First-principles data

Crystal  Space group  Case  Functional  Remark  Result  experiment
Sc2AlN3  I4/mmm  +1.5% uniaxial strain along [001]  QSGW  -  calculated smallest direct gap 2.005 eV  -
Cd4 S3 Te1  Cm, monoclinic  under uniaxial strain of -1.5% in the [100] direction, other dimensions fixed  HSEsol+SOC  -  calculated smallest direct gap 1.192 eV; energy relative to the unstrained cell 1.549 meV/atom; uniaxial stress, positive in tension -1.253 GPa  -
rutile GeO2  P4_2/mnm, tetragonal  uniaxial [001] strain of +2%  DFT-LDA  -  calculated smallest direct gap 1.180 eV  unstrained GeO2 (rutile, P42/mnm): band gap = 4.68 eV
Bi6 Ca4 O13  Amm2, orthorhombic  at a pressure of 15 GPa  DFT (PBEsol)  -  calculated smallest direct gap 1.681 eV  Bi6 Ca4 O13 (Amm2) at ambient pressure: band gap = 2.82 eV (powder, diffuse reflectance)
Y2Sc2InN5  Immm  -  DFT (r2SCAN)  -  calculated smallest direct gap 1.127 eV  -
Br4 Cs3 Rb1  Cmmm, orthorhombic  -  DD-RSH-CAM  -  calculated smallest direct gap 7.586 eV  -
Ga6P2As3Sb  P-4m2  +2% biaxial strain in the (001) plane  AK13  -  calculated smallest direct gap 1.169 eV  -
In4P2BiSb  P-4m2  -  HISS  -  calculated smallest direct gap 0.240 eV  -
Cs1 F1 H1  C2/m, monoclinic  uniaxial [100] strain of -0.75%  CAM-B3LYP  -  calculated smallest direct gap 10.41 eV  -
Cd3 Se1 Te2  Pmm2, orthorhombic  -  hybrid DFT (HSE06)  -  calculated smallest direct gap 1.301 eV  -
KSnFI2  P21/m  -  DD-RSH-CAM  -  calculated smallest direct gap 3.891 eV  -
wurtzite CdS  P63mc  +1.5% biaxial strain in the (11-20) plane  DFT (r2SCAN)  -  calculated smallest direct gap 1.494 eV  unstrained CdS (P63mc): band gap = 2.4 eV (295 K)
P1 Sb1 Si1 Zn1  I2_12_12_1, orthorhombic  with the lattice vectors of ZnSiPAs  hybrid DFT (HSE06)  -  calculated smallest direct gap 0.919 eV  -
N2Se3O  Cc  -  rev-vdW-DF2  -  calculated smallest direct gap 1.695 eV  -
α-CuInSe2  -  uniaxial [110] strain of +1.6%  hybrid DFT (HSE06)  -  calculated smallest direct gap 0.745 eV  unstrained CuInSe2 (chalcopyrite, I-42d): band gap = 1.02 eV
La2O2Te  I4/mmm  -  DD-RSH-CAM  -  calculated smallest direct gap 3.268 eV  -
Ba1 F6 Fr2 Sr1  Fm-3m, cubic  -2% isotropic strain within the (111) plane  hybrid DFT (HSE06)  doubtful: the cell may not be fully relaxed  calculated smallest direct gap 7.438 eV; energy relative to the unstrained cell 2.861 meV/atom; mean in-plane stress, positive in tension -0.975 GPa  -
Ca1 Ga2 O4  P2_1/m, monoclinic  -  DFT-LDA  -  calculated smallest direct gap 3.417 eV  -
Li1 Na2 S3 Sb1 Se1  Cm, monoclinic  -  GW (G₀W₀@r2SCAN)  -  calculated smallest direct gap 3.436 eV  -
Ga2 S2 Te1  I4_1md, tetragonal  +1.5% isotropic strain within the (110) plane  MS0  -  calculated smallest direct gap 2.474 eV  -
Al4 Ga3 Sb7  R3m, rhombohedral  -  HISS+SOC  -  calculated smallest direct gap 1.202 eV  -
Cd1 Cl6 Cs1 Y1  P312, trigonal  -  r2SCAN+SOC  -  calculated smallest direct gap 4.827 eV  -
Al2 C1 O1  P-4m2, tetragonal  -  hybrid DFT (HSE06)  -  calculated smallest direct gap 2.333 eV  -
AgHTe  P21/m  -  r2SCAN50+SOC  doubtful: it relaxed to a cell whose proportions differ from the given one's by over 8%  calculated smallest direct gap 3.556 eV  -
Mg5S3Se2  Cm  -2.4% biaxial strain in the (001) plane  hybrid DFT (HSE06)  -  calculated smallest direct gap 3.871 eV  -
La1 Li3 Sb2  P-3m1, trigonal  -  hybrid DFT (HSE06)  -  calculated smallest direct gap 1.107 eV  -
Ag1 Cl4 Li3  I-42m, tetragonal  -  SCAN  -  calculated smallest direct gap 4.091 eV  -
Al1 In1 O3  R3m, rhombohedral  uniaxial [11-20] strain of +1%  DFT-LDA  -  calculated smallest direct gap 2.392 eV  -
Mg2 O7 Sr1 Ti2  Imm2, orthorhombic  -  DD-RSH-CAM  -  calculated smallest direct gap 6.063 eV  -
MgPb2Br5Cl  Cm  -  DD-r2SCANH  -  calculated smallest direct gap 5.204 eV  -
K2ZnGeO4  I-4  -  DFT (PBEsol)  -  calculated smallest direct gap 2.892 eV  -
Ag1 As1 Ca1 O4  Cmcm, orthorhombic  -  r2SCAN+D3(BJ)-ATM  -  calculated smallest direct gap 2.790 eV  -